Pb3HfO8 in P-421m by DFT (r2SCAN) => shear modulus 66 GPa, Young's modulus 176 GPa
rhombohedral C60 polymer (C) in R-3m, (10-14) surface by HSE06, as a correction to r²SCAN+rVV10 => ionisation energy by HSE06 5.53 eV, electron affinity by HSE06 4.14 eV [measured: C (diamond, Fd-3m): electron affinity = -1.3 eV (single crystal, hydrogen-terminated surface, not bare); C60 (fullerite, Fm-3m): ionisation energy = 6.1 eV (UPS and inverse photoemission)]
SrHfN2 in P4/nmm by hybrid DFT (HSE06) => calculated band gap 2.59 eV
Bi1 Th3 in P4/nmm, no. 129 by PET-OMat, on slabs that it relaxed and DFT didn't => mean surface energy of the equilibrium shape, from slabs that a learned potential alone relaxed 0.47 J/m², share of the equilibrium shape on its main form of face, from slabs that a learned potential alone relaxed 54 %, flatness of the equilibrium shape, from slabs that a learned potential alone relaxed 2.32, elongation of the equilibrium shape, from slabs that a learned potential alone relaxed 1, sphericity of the equilibrium shape, from slabs that a learned potential alone relaxed 0.74
Rb2Ba2HfNb2O10 in Cmcm by DFT (r2SCAN) => calculated band gap 2.62 eV
B6 Bi2 Hf4 Na1 in P-3m1, no. 164 by DFT (r2SCAN) => mean surface energy of the equilibrium shape 0.35 J/m², share of the equilibrium shape on its main form of face 84 %, flatness of the equilibrium shape 9.59, elongation of the equilibrium shape 1, sphericity of the equilibrium shape 0.45
Cu1 Gd1 K1 O6 W1 in P21, no. 4 by DFT (r2SCAN) => net magnetic moment 0.00 μB per atom
KBa2PCl2 in P-3m1, (01-12) surface by r²SCAN+rVV10 => semilocal electron affinity 1.51 eV, semilocal ionisation energy 3.12 eV
(001) Cd2 La1 Pt1 surface in Cmcm, no. 63 by r²SCAN+rVV10 => surface energy 1.21 J/m²
N6 O2 Si9 in P21, no. 4 by hybrid DFT (HSE06) => calculated band gap 2.60 eV
CsHf2Ti4GaSi9Te2 in P-4m2 by r²SCAN+rVV10 => volume 17.9 Å³ per atom
Sr11CaGdBi11Cu12S36 in Pm by DFT (r2SCAN) (remark: the magnetic order is undecided) => net magnetic moment 0.10 μB per atom
HfTaV2Re2 in Imm2 by DFT (r2SCAN) => net magnetic moment 0.00 μB per atom
lead metaborate in R3c, no. 161 by DFT (r2SCAN) => density 5.48 g/cm³, cohesive energy 6.02 eV/atom [measured: PbB2O4 (phase not stated): density = 5.598 g/cm³ (293 K, anhydrous)]
holmium oxide chloride in P4/nmm, no. 129 by r²SCAN+rVV10 => volume 16.2 Å³ per atom [measured: volume = 16.68 Å³/atom (diffraction)]
platinum monosilicide in P63/mmc, no. 194 by DFT (r2SCAN) => bulk modulus 198 GPa
Ca4Be3(SeO4)F12 in P-4m2 by r²SCAN+rVV10 => energy above competing phases 11 meV/atom
(12-32) Al3 Mo1 Sc2 surface in R-3m, no. 166 by DFT (r2SCAN) => surface energy 1.86 J/m²
Ge1 Te3 Y1 in R-3, no. 148 by DFT (r2SCAN) => formation energy -0.89 eV per atom
Ge1 Se3 Si1 in P21/c, no. 14 by r²SCAN+D4 => shear modulus 14 GPa, Young's modulus 34 GPa
Li2In2GeSe6 in Cc, (201) surface by r²SCAN+rVV10 => surface energy 0.45 J/m²
B1 Be1 Ir2 Sr1 in Fdd2, no. 43, neutral vacant beryllium site (Va_{Be}) by DFT (r2SCAN) => change of the net moment by a vacancy 0.00 μB
Ga1 Mg2 N4 Sb1 in Pc, no. 7 by r²SCAN+rVV10 => shear modulus 74 GPa, Young's modulus 191 GPa
(01-12) Au1 Rb2 surface in P-3m1, no. 164 by r²SCAN+rVV10 => work function 2.05 eV
(001) Ba1 La1 Pd4 Si4 surface in P4/mmm, no. 123 by DFT (r2SCAN) => work function 1.39 eV
orthorhombic germanium(II) selenide by DFT (r2SCAN) => volume 24.8 Å³ per atom [measured: volume = 22.57 Å³/atom (diffraction)]
BaZrGe3O9 in P-6c2 by DFT (r2SCAN) => formation energy -2.48 eV per atom
Ge28Sb3 in R3m, (13-41) surface by r²SCAN+rVV10 => surface energy 1.15 J/m²
(111) Au1 Ba2 Bi1 surface in Fm-3m, no. 225 by the study of adsorption in HSE06+D4 (starting from r²SCAN+rVV10's structures) => adsorption energy of O by HSE06+D4 0.41 eV, adsorption energy of S by HSE06+D4 -1.80 eV, adsorption energy of O less that of S by HSE06+D4 2.21 eV
N8 Si7 in Imm2, no. 44 by r²SCAN, harmonic => lowest optical phonon at Γ (negative if imaginary) by r2SCAN 141 cm⁻¹, highest phonon at Γ without the LO shift by r2SCAN 1033 cm⁻¹, lowest phonon among the waves that double the cell (negative if imaginary) by r2SCAN 70 cm⁻¹, most imaginary phonon (negative, or 0 if there is none) by r2SCAN 0 cm⁻¹, top of the phonon spectrum by r2SCAN 1088 cm⁻¹, mean phonon frequency by r2SCAN 578 cm⁻¹
O6 Os1 Ra2 in Pnnm, no. 58 by DFT (r2SCAN) => bulk modulus 74 GPa
B2 C2 Y1 in P4/mbm, no. 127 by DFT (r2SCAN) => bulk modulus 185 GPa [measured: bulk modulus = 116 GPa (polycrystal)]